formula	symmetry	system	method	remark	result	measured
tetragonal ZnCu2Cl4	I-42m, #121	at 16 GPa	DFT-PBEsol	-	average volume per atom 16.0 A^3/atom	-
tetragonal Hf3C2N	I4/mmm, #139	-	MS-PBEl	-	calculated electronic band gap 0.00 eV	-
rhombohedral ordered Ba0.5Ca0.5Te	R3m, #160	-	SCAN	-	average volume per atom 37.9 A^3/atom	-
cubic MgZrCuAg	F-43m, #216	-	DFT-PBEsol	-	ρ(300 K) 19.6 μΩ·cm	-
orthorhombic ordered Ba0.75Sr0.25	Cmmm, #65	-	DFT-PBEsol	-	formation energy 0.00 eV per atom	-
hexagonal TiSi2	P6422, #181	-	RPA@r2SCAN	-	formation energy -0.45 eV per atom	TiSi2 (Fddd): formation enthalpy -170.9 kJ/mol (powder, high-temperature calorimetry)
monoclinic CuBi3O6	P2/m, #10	-	DSH	-	calculated minimum direct band gap 2.309 eV	-
rhombohedral BaBi2Te4	R-3m, #166	-	r2SCAN+rVV10	without LO-TO splitting	highest optical phonon frequency at Γ 142 cm^-1	-
rhombohedral LaYS2	R-3m, #166	-	PBEsol+SOC	-	DOS within ~0.2 eV of E_F 0.517 states/eV per atom; mean carrier speed at the Fermi energy 6.249 10⁵ m/s	-
rhombohedral Mg4S5O3	R3, #146	-	DFT (r2SCAN)	-	⟨ε_∞⟩ 4.920; static refractive index n(0) averaged over directions 2.218; signed birefringence (n_ε − n_ω) 0.145	-
rhombohedral Ga4C3	R-3m, #166	+1.6% biaxial strain in the (0001) plane, other dimensions held	GW (G0W0@r2SCAN)	-	calculated minimum direct band gap 1.843 eV	-
rhombohedral Sr2CuZn	R3m, #160	+2.4% uniaxial strain along [11-20]	vdW-DF3-opt2	-	DOS within ~0.2 eV of E_F 0.672 states/eV per atom; mean carrier speed at the Fermi energy 4.979 10⁵ m/s	-
orthorhombic ordered Hg0.8Mg0.2Se0.8Te0.2	Imm2, #44	-	HSEsol	-	calculated electronic band gap 0.24 eV	-
orthorhombic Sc2NiAs	Amm2, #38	-	hybrid DFT (HSE06)	-	bulk modulus B 111 GPa	-
Zn2Al2Se5	P-3m1	-	SevenNet-l3i5+D3(BJ) (machine-learned potential)	-	stiffness matrix element C44 11.76 GPa; VRH Poisson's ratio 0.299	-
tetragonal CsK4CuO2Se	P4/mmm, #123	+1.5% uniaxial strain along [001]	hybrid DFT (HSE06)	-	calculated minimum direct band gap 2.559 eV	-
LaCuO2	C2/m	-	DFT (r2SCAN)	-	bulk modulus B 109 GPa	LaCuO2 (delafossite, R-3m): bulk modulus 154 GPa (powder, 298 K, 3rd-order Birch-Murnaghan fit, high-pressure XRD)
rhombohedral ordered Mg0.5Cd0.25Zn0.25O	R3m, #160	-	DFT (r2SCAN)	-	conduction-band effective mass 0.30 m_0	-
trigonal BGa3P3Sb	P3m1, #156	-	DFT-PBEsol	-	stiffness matrix element C33 194.2 GPa; stiffness matrix element C44 36.77 GPa; VRH Poisson's ratio 0.305; hardness (Vickers, empirical estimate) 5.417 GPa; longitudinal sound speed in the polycrystalline material 5.272 km s⁻¹; polycrystalline transverse sound velocity 2.795 km s⁻¹	-
cubic LiZrPtIn	F-43m, #216	-	DFT (r2SCAN)	-	average volume per atom 17.2 A^3/atom	-
orthorhombic RbNbSe3	Cmc21, #36	-	DFT (r2SCAN)	without LO-TO splitting	highest optical phonon frequency at Γ 324 cm^-1	-
tetragonal ordered In0.25Ga0.25Al0.5Sb	P-4m2, #115	-	DFT-PBEsol	-	frequency of the lowest Γ-point optical mode (negative values denote imaginary frequencies) 39.90 cm^-1; orientation-averaged phonon thermal conductivity at 300 K 14.94 W m-1 K-1; in-plane (⊥ c) lattice thermal conductivity at 300 K 16.08 W m-1 K-1; average lattice thermal conductivity of the isotopically pure crystal at 300 K 15.08 W m-1 K-1	-
half-Heusler HfRhAs	-	-	DFT (r2SCAN)	-	calculated electronic band gap 0.70 eV	-
monoclinic La4SiSeS2	P2/m, #10	-	hybrid DFT (HSE06)	-	DOS within ~0.2 eV of E_F 0.332 states/eV per atom	-
hexagonal TiTaAlN	P-6m2, #187	-	DFT-PBEsol	-	ρ(300 K) 22.7 μΩ·cm	-
Mg2SnO4	Pbam	-	hybrid DFT (HSE06)	-	calculated electronic band gap 4.69 eV	-
rhombohedral GaAl6As7	R3m, #160	-	PET-OMat-S (machine-learned potential)	without LO-TO splitting	highest optical phonon frequency at Γ 376 cm^-1	-
MoNi3	Pmmm	-	DFT (r2SCAN)	-	ρ(300 K) 15.7 μΩ·cm	-
monoclinic AgInZrSe3	P21/m, #11	-	optB88-vdW	-	calculated electronic band gap 0.46 eV	-
cubic ZrO	-	-	DFT (r2SCAN)	-	average volume per atom 12.0 A^3/atom	volume 12.33 Å³/atom (diffraction)
rhombohedral CsRbS	R-3m, #166	-	hybrid DFT (HSE06)	-	average volume per atom 42.4 A^3/atom	-
orthorhombic CaAg4P2	Cmmm, #65	-0.8% biaxial strain in the (001) plane	r2SCAN+D3(BJ)-ATM	-	average volume per atom 18.0 A^3/atom	-